formula; space group; case; theory; calculated minimum direct energy gap [eV]; measured
trigonal BeCdZnTe3; P3m1; -; WC; 1.032; -
WO2Cl2; Cc; sheet, 1 layer; HSE12s; 3.416; bulk WO2Cl2 (Cc): band gap = 2.8 eV (UV-vis diffuse reflectance)
tetragonal SrYSe2F(1 0 0); P4/nmm; 8.1 Å thick; HISS; 1.800; -
monoclinic MgSbSe2I(0 1 0); C2/m; 8.1 Å thick; HSE06; 2.338; -
monoclinic LaBrI2; P21/m; -; PBEsol; 2.312; -
CuAsSe2; Pna21; -; r2SCAN+D3(BJ); 0.393; -
tetragonal AlN(1 1 0); P42/mnm; 13.1 Å thick; HSE06; 3.763; AlN (F-43m): smallest direct gap = 5.93 eV (film, spectroscopic ellipsometry)
monoclinic ordered GaP0.6As0.4(0 1 0); Cm; 7.8 Å thick; HSE06; 2.098; GaP0.6As0.4 (alloy, F-43m): smallest direct gap = 2.16 eV (polycrystal, 1e+17 carriers per cm³, 300 K, electroreflectance)
trigonal MgPb2Se3(10-10); P-3m1; 7.2 Å thick; HSE12; 1.857; -
Cd5SSeTe3; Cm; (010) surface, 8.9 Å film; HSE06; 2.262; -
monoclinic Ba2PdPH(1 0 0); P21/m; 13.0 Å thick; HSE06; 0.684; -
monoclinic ordered SrS0.8Se0.2; C2/m; -; r²SCAN; 3.167; -